DFT results

- BiFeO3 (space group R3c, rhombohedral), +1% biaxial strain in the (0001) plane: revTPSS (remark: not the ground state) electronic DOS in a window of about ±0.2 eV centered on the Fermi energy 0.552 states/eV per atom, spin polarization near the Fermi level -51.21 %, largest local magnetic moment (spin contribution) 2.981 μ_B; vs measured: unstrained BiFeO3 (rhombohedrally distorted perovskite, R3c): ordered moment 4.11 μB (single crystal, for Fe)